DFT results

Ta2Nb3Mo [P-3m1] by PBEsol → V/N 17 A^3/atom
CoMnLaGe [R3m] by PET-OMat-S (machine-learned potential) → V/N 19 A^3/atom
AuCuSn2 [P-3m1] by PET-OMAD-S (machine-learned potential) → V/N 20 A^3/atom
ordered In0.5Al0.5P [P3m1] by PBEsol → V/N 23 A^3/atom
alpha-GeSe [Pnma] by rev-vdW-DF2 → V/N 23 A^3/atom [experiment: volume 22.57 Å³/atom (diffraction)]
rutile MgF2 by SevenNet-l3i5 (machine-learned potential) → V/N 11 A^3/atom [experiment: volume 10.87 Å³/atom (diffraction)]
Gd2O2Se [P-3m1] by SevenNet-0 (machine-learned potential) → V/N 18 A^3/atom [experiment: volume 17.81 Å³/atom (diffraction)]
FeSb2 [Pnnm] by PBEsol → V/N 19 A^3/atom [experiment: volume 20.32 Å³/atom (diffraction)]
TiCrTe4 [C2/m] by rev-vdW-DF2 → V/N 26 A^3/atom
C11b NbSi2 [I4/mmm] by MACE-MPA-0 (machine-learned potential) → V/N 15 A^3/atom [experiment: NbSi2 (P6222): volume 14.60 Å³/atom (diffraction)]
SnCs2F6 [P-3m1] by PBE → V/N 21 A^3/atom
rock-salt NbC by PET-OMat-S (machine-learned potential) → V/N 11 A^3/atom [experiment: volume 11.16 Å³/atom (diffraction)]
ilmenite-type TiZnO3 [R-3] by PBEsol → V/N 10 A^3/atom
β-SnTe by PBEsol → V/N 31 A^3/atom [experiment: volume 31.11 Å³/atom (diffraction)]
ordered MoSe0.5S1.5 [Cm] by PET-OMat-S+D3(BJ) (machine-learned potential) → V/N 18 A^3/atom
delta-ZnCl2 by LDA → V/N 22 A^3/atom [experiment: ZnCl2 (P21/c): volume 25.10 Å³/atom (diffraction)]
Bi3SbTe6 [Pm] by r2SCAN+D3(BJ) → V/N 34 A^3/atom
FeKSe2 [C2/c] by PET-OMat-S (machine-learned potential) (remark: not the ground state) → V/N 28 A^3/atom
α-Ti [P63/mmc] by CHGNet 0.3.0 (machine-learned potential) → V/N 17 A^3/atom [experiment: volume 17.66 Å³/atom (diffraction)]
Tl2O [R-3m] by PBE+D3(BJ) → V/N 23 A^3/atom [experiment: volume 22.51 Å³/atom (diffraction)]
SbGa2P2As [Imm2] by PBE → V/N 24 A^3/atom
IrCu [P4/mmm] by PET-OMat-S (machine-learned potential) → V/N 13 A^3/atom
Hg2GeO4 [Fddd] by PET-OMAD-S+D3(BJ) (machine-learned potential) → V/N 14 A^3/atom [experiment: volume 14.35 Å³/atom (diffraction)]
NiCoAl2 [P4/mmm] by SevenNet-l3i5 (machine-learned potential) → V/N 12 A^3/atom
SnSi2O6 [C2] by r2SCAN → V/N 14 A^3/atom
Nb2RuPt [P4/mmm] by PBEsol → V/N 16 A^3/atom
GaInSc4Y6N12 [C2/m] by MACE-MPA-0+D3(BJ) (machine-learned potential) → V/N 13 A^3/atom
ordered Si0.5Ge0.5 [Cm] by PET-OMat-S (machine-learned potential) → V/N 22 A^3/atom
SiO2 [C2221] by Vashishta (force field) → V/N 14 A^3/atom [experiment: volume 15.08 Å³/atom (diffraction)]
Zr2TiSi3O12 [P2] by rigid-ion Morse (force field) → V/N 16 A^3/atom
MgVF5 [C2/c] by MACE-MPA-0 (machine-learned potential) → V/N 13 A^3/atom
GaBSbP [I212121] by PET-OMat-S (machine-learned potential) → V/N 19 A^3/atom